{"formula": "Mg5ZnO6", "sg": "C2/m", "case": "(100) surface, 13.6 Å slab", "xc": "PW91", "ionization potential (IP) [eV]": 4.2}
{"formula": "4H-zinc monoselenide", "case": "(10-10) surface, 10.3 Å slab", "experiment": "ZnSe (F-43m): ionisation energy 6.82 eV (vacuum-cleaved surface)", "xc": "HSE06@PBE", "ionization potential (IP) [eV]": 6.2}
{"formula": "cubic titanium disulphide", "case": "(001) surface, 9.6 Å slab", "xc": "PBE", "ionization potential (IP) [eV]": 5.9}
{"formula": "BaSeS", "sg": "Cc", "case": "(010) surface, 4.8 Å slab", "xc": "PBE+D3", "ionization potential (IP) [eV]": 5.3}
{"formula": "wurtzite GaSb", "sg": "P63mc", "case": "(10-10) surface, 3.7 Å film", "experiment": "GaSb (F-43m): ionisation energy 4.76 eV", "xc": "PBE+D3(BJ)", "ionization potential (IP) [eV]": 4.9}
{"formula": "GaGeTe", "sg": "R-3m", "case": "sheet, 2 layers", "xc": "HSE06", "ionization potential (IP) [eV]": 5.0}
{"formula": "ordered In0.5Al0.5P", "sg": "P-4m2", "case": "(100) surface, 18.0 Å slab", "xc": "LDA", "ionization potential (IP) [eV]": 5.4}
{"formula": "alpha-Al2O3", "sg": "R-3c", "case": "(0001) surface, 4.4 Å film", "xc": "r2SCAN+D4", "ionization potential (IP) [eV]": 5.8}
{"formula": "SnGeO4", "sg": "P-421m", "case": "(100) surface, 4.6 Å film", "xc": "PBEsol", "ionization potential (IP) [eV]": 8.4}
{"formula": "Cd2HgS2Se", "sg": "P3m1", "case": "(11-20) surface, 8.5 Å film", "xc": "BLYP", "ionization potential (IP) [eV]": 5.4}
{"formula": "MgCu2TiO4", "sg": "C2/m", "case": "(010) surface, 7.6 Å film", "xc": "PBE", "ionization potential (IP) [eV]": 4.6}
{"formula": "trigonal tellurium", "case": "(0001) surface, 11.9 Å slab", "experiment": "Te (P3121): ionisation energy 4.9 eV (photoemission threshold)", "xc": "PBE", "ionization potential (IP) [eV]": 5.2}
{"formula": "orthorhombic MgSiN2", "sg": "Pna21", "case": "(100) surface, 7.9 Å film", "xc": "PBE+D3", "ionization potential (IP) [eV]": 4.6}
{"formula": "ordered Ga0.5Al0.5N", "sg": "P3m1", "case": "(11-20) surface, 6.3 Å slab", "xc": "PBE", "ionization potential (IP) [eV]": 5.8}
{"formula": "ordered GeS0.5Se0.5", "sg": "P2_1/m", "case": "sheet, 2 monolayers", "experiment": "GeS0.5Se0.5 (alloy, Pnma): ionisation energy 5.6 eV (XPS)", "xc": "PBE0@PBE", "ionization potential (IP) [eV]": 5.2}
{"formula": "magnesium monoxide", "case": "(10-10) film, about 12 Å thick, with zinc in place of the outermost magnesium", "xc": "r2SCAN", "ionization potential (IP) [eV]": 5.9}
{"formula": "Li2HOI", "sg": "Pnma", "case": "(001) surface, 6.5 Å film", "xc": "PBEsol", "ionization potential (IP) [eV]": 6.0}
{"formula": "ordered Cd0.5Hg0.5S", "sg": "P3m1", "case": "(11-20) surface, 8.3 Å slab", "xc": "PW91", "ionization potential (IP) [eV]": 5.9}
{"formula": "Al3In2GaTe3Se3", "case": "sheet", "xc": "revPBE", "remark": "doubtful", "ionization potential (IP) [eV]": 5.1}
{"formula": "tungsten(IV) sulfide", "sg": "P6_3/mmc", "case": "sheet, 1L", "experiment": "WS2 (R3m): ionisation energy 5.74 eV (film, 1 layer)", "xc": "PBE+D3(BJ)", "ionization potential (IP) [eV]": 5.7}
{"formula": "GaAlNAs", "sg": "R3m", "case": "(11-20) surface, 5.4 Å film", "xc": "PBEsol", "ionization potential (IP) [eV]": 5.1}
{"formula": "monoclinic InGaO3", "sg": "C2/m", "case": "(100) surface, 12.7 Å slab", "xc": "LDA", "ionization potential (IP) [eV]": 7.0}
{"formula": "hafnium(IV) sulfide", "sg": "P6_3mc", "case": "sheet, 1L", "xc": "HSE06", "ionization potential (IP) [eV]": 6.9}
{"formula": "CaBiS2F", "sg": "P4/nmm", "case": "sheet, 1 layer", "xc": "PBEsol+D3(BJ)", "ionization potential (IP) [eV]": 5.0}